DFT results

At the DFT-r2SCAN level, PbTe [P63/mmc] shows a volume of 35.4 Å³/atom. In experiments on PbTe (Fm-3m), the volume is 29.18 Å³/atom (diffraction).

At the rev-vdW-DF2 level, γ-GaSe shows a volume of 25.0 Å³/atom. As measured, GaSe (P63/mmc) has a volume of 24.13 Å³/atom (diffraction).

At the DFT-PBEsol level, InAl3Sb4 [Pmm2] (-1.6% uniaxial strain along [100]) shows a volume of 30.2 Å³/atom.

According to PET-MAD-S 1.6+D3(BJ) (machine-learned potential), AgAlSiSe4 [I-4] has a volume of 24.1 Å³/atom.